When NiAs-type ScTe (P63/mmc) (+2% biaxial strain in the (11-20) plane, other dimensions held) is calculated with HSE, the theoretical electronic band gap is 0.00 eV.
We ran BEEF-vdW on CuPt-type In₀.₅Ga₀.₅P ((101̄0) biaxial strain, ε_∥ = +3%, ε_⊥ = 0) (remark: doubtful: the gap is so narrow that the bands may be crossed or inverted) and found that its theoretical electronic band gap is 0.14 eV. In the lab, unstrained In0.5Ga0.5P (R3m) shows a band gap of 1.8 eV (spontaneously ordered sample, approximate value).
We ran GGA-PBEsol on CuAsS₂ (Pnma, no. 62) (keeping the CuSbS₂ lattice) and found that its theoretical electronic band gap is 0.17 eV.
When Tl₂PbCl₆ (P3̄m1, no. 164) is calculated with optB86b-vdW (remark: doubtful: it relaxed to a cell whose proportions differ from the given one's by over 8%), the theoretical electronic band gap is 0.92 eV.
When SrCdC₂N₄ (R3̄m, no. 166) (superlattice period 1 + 1) is calculated with GGA-PBEsol, the theoretical electronic band gap is 2.71 eV.
When YIn₂GaN₄ (P4̄2m, no. 111) is calculated with HSE, the theoretical electronic band gap is 1.71 eV.
We ran SCAN0 on Ge₂N₂O (Imm2, no. 44) (+1.6% biaxial strain parallel to (001)) and found that its theoretical electronic band gap is 4.87 eV.
We ran HSE on AlBNP (P3m1, no. 156) (under an applied pressure of 10 GPa) and found that its theoretical electronic band gap is 1.97 eV.
When Zr₃Mg (Pmmm, no. 47) is calculated with optB86b-vdW, the theoretical electronic band gap is 0.00 eV.
We ran HSE on W₃Al₅ (Pmmm, no. 47) (keeping the Nb₃Al₅ lattice) and found that its theoretical electronic band gap is 0.00 eV.
When CdCN₂ (R3̄m, no. 166) (ε = +1.5% along [112̄0], all other strain components zero) is calculated with r²SCAN, the theoretical electronic band gap is 2.71 eV.
We ran HSE06+D3(BJ) on Sc₄Se₃SCl₄ (Fmm2, no. 42) ((001) biaxial strain, ε_∥ = +2%, ε_⊥ = 0) and found that its theoretical electronic band gap is 2.48 eV.
We ran HSE on K₃Sc₃Se₂STe₃ (Cm, no. 8) and found that its theoretical electronic band gap is 1.66 eV.
When Ba3Ca (Fm-3m) (on the lattice of Ba3Sr) is calculated with AM05, the theoretical electronic band gap is 0.00 eV.
When CsAuBr₆ (R3̄, no. 148) is calculated with DD-PBE0, the theoretical electronic band gap is 1.62 eV.
When PbCl2-type CdF₂ is calculated with DD-PBE0, the theoretical electronic band gap is 7.10 eV. As measured, CdF2 (Fm-3m) has a band gap of 7.8 eV (an indirect gap, at an unstated temperature).